hexagonal ZrHfSbP (space group No. 187) | PET-MAD-S 1.6 (machine-learned potential) | volume 20.9 Å³ per atom
monoclinic Co₃Pt₂Mn (space group No. 12), uniaxially strained by -0.75% along [010] | r2SCAN (remark: doubtful) | volume 13.2 Å³ per atom
IrGe (space group P63mc) | r2SCAN | volume 20.7 Å³ per atom [measured: IrGe (Pnma): volume 15.37 Å³/atom (diffraction)]
tetragonal ZrHfSc₆Mg₄ (space group No. 139), biaxial ε∥ = +2%, (001) plane | PET-MAD-S 1.6 (machine-learned potential) | volume 23.9 Å³ per atom
scheelite strontium tungstate (space group No. 88), uniaxially strained by -3% along [110] | PBEsol | volume 14.3 Å³ per atom
hexagonal CrTaGe (space group No. 189) | PET-OMat-S (machine-learned potential) | volume 14.7 Å³ per atom
rhombohedral Te₂Se (space group No. 160), biaxial ε∥ = +2.4%, (0001) plane | r2SCAN+D3(BJ) | volume 31.6 Å³ per atom
In2S3 (space group Cm) | PBEsol | volume 28.1 Å³ per atom [measured: In2S3 (R-3c): volume 21.83 Å³/atom (diffraction)]